Simulation summary

With PBE, we obtain for MgZn2HgSe4 (#25) ((001) biaxial strain, ε = +1%) (remark: without LO-TO splitting) a highest-frequency Γ mode without LO–TO splitting of 287 cm-1. Experiment gives WSe2 (P63/mmc) a highest zone-centre phonon of 310 cm⁻¹ (resonant Raman scattering). Calculations on 2H-tungsten(IV) selenide with GFN1-xTB (tight binding) (remark: without LO-TO splitting) yield a highest-frequency Γ mode without LO–TO splitting of 311 cm-1. Calculations on AlSe (C2/m) with rev-vdW-DF2 (remark: without LO-TO splitting) yield a highest-frequency Γ mode without LO–TO splitting of 448 cm-1. With PBEsol, we obtain for Li6PBi (#187) (remark: without LO-TO splitting) a highest-frequency Γ mode without LO–TO splitting of 492 cm-1.